Calculations on YBaCuFeO5 in P4mm (+2% uniaxial strain along [001]) with PET-OMat-S (machine-learned potential) (remark: not the ground state; without LO-TO splitting) yield a top zone-centre optical mode of 600 1/cm. Measurements on unstrained YBaCuFeO5 (alloy, P4/mmm) find a highest zone-centre phonon of 675 cm⁻¹ (300 K, Raman).

With DFT-PBEsol, we obtain for Al2 B3 N5 in I4̄m2, tetragonal (biaxially strained by -2% in the (100) plane) (remark: without LO-TO splitting) a top zone-centre optical mode of 1150 1/cm.